| Crystal | Symmetry | Method | V/N [Å³ per atom] | measured |
|---|---|---|---|---|
| Hf2TiGeO8 | Cmmm | SG4 | 11.1 | - |
| NbWS4 | P2/m | DFT (LDA) | 17.5 | - |
| NiSe2 | P63/mmc | r2SCAN+rVV10 | 19.0 | NiSe2 (Pa-3): volume = 17.67 Å³/atom (diffraction) |
| scheelite-type CaMoO4 | I41/a | vdW-DF2 | 13.9 | volume = 12.99 Å³/atom (298 K, diffraction) |